W3TaSe4Te4 (space group Pmm2, #25) by optB88-vdW → density of states N(E) averaged over approximately EF ± 0.4 eV 0.253 states/eV per atom
NiAg4 (space group C2/m) by DFT (r2SCAN) → density of states N(E) averaged over approximately EF ± 0.4 eV 0.473 states/eV per atom
NbTaO4 (space group P2_1/c, #14), at 4 GPa by DFT-PBE → density of states N(E) averaged over approximately EF ± 0.4 eV 0.730 states/eV per atom
HfZr2CN2 (space group C2, #5), uniaxial [010] strain of +2.4% by DFT-PBE → density of states N(E) averaged over approximately EF ± 0.4 eV 0.276 states/eV per atom, energy relative to the unstrained structure 8.007 meV/atom, tension-positive uniaxial stress 8.678 GPa
TaW2MoSe8 (space group Pmm2, #25), biaxial ε∥ = +2%, (010) plane by rev-vdW-DF2 (remark: doubtful) → density of states N(E) averaged over approximately EF ± 0.4 eV 0.251 states/eV per atom
Fe8PtNi3 (space group P-3m1, #164), +1.5% axial strain along [0001] at fixed cross-section by DFT-PBEsol → density of states N(E) averaged over approximately EF ± 0.4 eV 1.108 states/eV per atom, electron spin polarization in an energy window around EF -47.83 %, largest on-site spin moment 2.641 Bohr magnetons, energy relative to the unstrained structure 2.651 meV/atom, tension-positive uniaxial stress 5.288 GPa
HfMn6Sn6 (space group P6/mmm, #191), ferromagnetic (10-11) planes stacked antiferromagnetically by MS2 → density of states N(E) averaged over approximately EF ± 0.4 eV 0.746 states/eV per atom, largest on-site spin moment 3.339 Bohr magnetons [experiment: HfMn6Sn6 (P6/mmm): ordered moment 2.18 μB (powder, for Mn, 2 K, neutron diffraction)]
Fe3CoNi8 (space group P2/m), +2.25% uniaxial strain along [001] by DFT-PBEsol → density of states N(E) averaged over approximately EF ± 0.4 eV 0.851 states/eV per atom, electron spin polarization in an energy window around EF -55.95 %, largest on-site spin moment 2.904 Bohr magnetons
AlB5As6 (space group Amm2, #38) by rev-vdW-DF2 (remark: doubtful) → density of states N(E) averaged over approximately EF ± 0.4 eV 0.060 states/eV per atom
Ti5Si3 (space group P6_3/mcm, #193) by DFT (LDA) (remark: doubtful: the average over energy may be far from the value at the Fermi level itself, and can even change the other way) → density of states N(E) averaged over approximately EF ± 0.4 eV 0.733 states/eV per atom
Ti8Al2C3N3 (space group P-3m1, #164), at the lattice parameters of Hf8Al2C3N3 by DFT-PBEsol (remark: doubtful: the average over energy may be far from the value at the Fermi level itself, and can even change the other way) → density of states N(E) averaged over approximately EF ± 0.4 eV 0.477 states/eV per atom
pyrite-type RhSe2 by optB86b-vdW → density of states N(E) averaged over approximately EF ± 0.4 eV 0.662 states/eV per atom
ZrTi6N7 (space group C2/m, #12), (001) in-plane biaxial strain of +1.6%, no out-of-plane cell relaxation by vdW-DF-cx → density of states N(E) averaged over approximately EF ± 0.4 eV 0.439 states/eV per atom
PtNi3Ge2Si2 (space group Pm, #6) by DFT (LDA) → density of states N(E) averaged over approximately EF ± 0.4 eV 0.301 states/eV per atom
IrAgCuAl9 (space group P4mm), +1.5% biaxial strain in the (001) plane by DFT-PBEsol → density of states N(E) averaged over approximately EF ± 0.4 eV 0.350 states/eV per atom, average in-plane normal stress (+ tensile, − compressive) 2.641 GPa
Sn6C5 (space group C2/m, #12), +6.75% [010]/[001] shear strain by DFT-PBEsol → density of states N(E) averaged over approximately EF ± 0.4 eV 0.291 states/eV per atom, energy relative to the unstrained structure 13.89 meV/atom, shear stress σs 4.291 GPa
Co2PAs2Cl (space group P2_1, #4), +3.6% [001]/[010] shear strain by DFT-PBE (remark: doubtful: the average over energy may be far from the value at the Fermi level itself, and can even change the other way) → density of states N(E) averaged over approximately EF ± 0.4 eV 0.343 states/eV per atom
AuCu3Sn4 (space group C2), -1% biaxial strain in the (001) plane by DFT (r2SCAN) → density of states N(E) averaged over approximately EF ± 0.4 eV 0.314 states/eV per atom, energy relative to the unstrained structure 1.805 meV/atom, average in-plane normal stress (+ tensile, − compressive) -1.507 GPa
WHfS2Se2 (space group Pm, #6), at the lattice parameters of WMoS2Se2 by r²SCAN+D3(BJ) → density of states N(E) averaged over approximately EF ± 0.4 eV 0.431 states/eV per atom
Al2Pt (space group I4/mcm), on the lattice of Al2Cu by DFT (LDA) → density of states N(E) averaged over approximately EF ± 0.4 eV 0.309 states/eV per atom
HfTi7Si8 (space group Pm), +1% uniaxial strain along [010], other dimensions held by DFT (r2SCAN) → density of states N(E) averaged over approximately EF ± 0.4 eV 0.365 states/eV per atom, energy relative to the unstrained structure 1.173 meV/atom, tension-positive uniaxial stress 2.655 GPa
rhombohedral B13N2, at 8 GPa by SCAN → density of states N(E) averaged over approximately EF ± 0.4 eV 0.170 states/eV per atom
W3Mo5N8 (space group P3m1, #156) by LDA (VWN) → density of states N(E) averaged over approximately EF ± 0.4 eV 0.391 states/eV per atom
Hf3Nb5C2N6 (space group Amm2, #38), biaxial ε∥ = -1%, (001) plane by DFT (r2SCAN) → density of states N(E) averaged over approximately EF ± 0.4 eV 0.309 states/eV per atom, energy relative to the unstrained structure 4.198 meV/atom, average in-plane normal stress (+ tensile, − compressive) -5.830 GPa
TiNbTa2Si8 (space group C222), -3.6% biaxial strain in the (010) plane by DFT-PBE → density of states N(E) averaged over approximately EF ± 0.4 eV 0.291 states/eV per atom, energy relative to the unstrained structure 59.19 meV/atom, average in-plane normal stress (+ tensile, − compressive) -19.19 GPa
AuAgAl4 (space group Cccm) by DFT-PBE → density of states N(E) averaged over approximately EF ± 0.4 eV 0.336 states/eV per atom
W3SnS5Se3 (space group P3m1, #156), uniaxial [11-20] strain of -1.5% by DFT (LDA) → density of states N(E) averaged over approximately EF ± 0.4 eV 0.174 states/eV per atom
LuCu4Al8 (space group I4/mmm), +1% biaxial strain in the (001) plane by DFT (r2SCAN) → density of states N(E) averaged over approximately EF ± 0.4 eV 0.246 states/eV per atom, energy relative to the unstrained structure 2.107 meV/atom, average in-plane normal stress (+ tensile, − compressive) 2.480 GPa
Ru2Co2PtSi10 (space group R3m, #160) by DFT-PBEsol → density of states N(E) averaged over approximately EF ± 0.4 eV 0.364 states/eV per atom
HfPdNi (space group Pnma), at 10 GPa by DFT-PBE → density of states N(E) averaged over approximately EF ± 0.4 eV 0.677 states/eV per atom
TiMo2NbO8 (space group Cmmm, #65), at 4 GPa by DFT (r2SCAN) → density of states N(E) averaged over approximately EF ± 0.4 eV 0.403 states/eV per atom
CrVO4 (space group P-42_1m, #113), (100) in-plane biaxial strain of +2.4%, no out-of-plane cell relaxation by DFT-PBE → density of states N(E) averaged over approximately EF ± 0.4 eV 0.377 states/eV per atom, electron spin polarization in an energy window around EF 86.16 %, largest on-site spin moment 2.392 Bohr magnetons, energy relative to the unstrained structure 15.91 meV/atom, average in-plane normal stress (+ tensile, − compressive) 10.55 GPa [experiment: unstrained CrVO4 (Cmcm): ordered moment 2.1 μB (for Cr, 4.2 K)]